DFT results

Mo (Im-3m), +0.8% biaxial strain in the (001) plane by MEAM (force field) => average volume per atom 15.7 A^3/atom; vs observed: unstrained Mo (Im-3m): volume = 15.58 Å³/atom (diffraction)
Ti2CN (R-3m), at 10 GPa by r2SCAN+rVV10 => electronic DOS in a window of about ±0.2 eV centered on the Fermi energy 0.305 states/eV per atom, average Fermi velocity 6.483 10⁵ m/s
RbNbO3 (Amm2), on the lattice of KNbO3 by GW (G0W0@PBE) => theoretical minimum direct energy gap 3.817 eV
GeBiSbS4 (R3m) by rVV10 => lowest optical phonon frequency at Γ (imaginary shown as negative) 40.70 cm-1
TiSiTe, sheet by GGA-PBEsol (remark: without LO-TO splitting) => top zone-centre optical mode 365 cm-1
Cu$_2$InGaO$_4$ (C2/m, No. 12) by vdW-DF (remark: doubtful: it includes the strain energy of another functional's geometry) => formation energy -1.23 eV/atom
orthorhombic perovskite NaMgF$_3$, biaxially strained by +0.75% in the (001) plane by r²SCAN => lowest optical phonon frequency at Γ (imaginary shown as negative) 99.25 cm-1, one-third of the trace of the high-frequency dielectric tensor 1.900, directionally averaged long-wavelength refractive index 1.378; vs observed: unstrained NaMgF3 (orthorhombic perovskite (neighborite), Pnma): refractive index = 1.364 (at 589 nm)
BaGeBr$_4$ (P4/nmm, No. 129) by r2SCAN+rVV10 => effective mass of electrons 0.40 m_e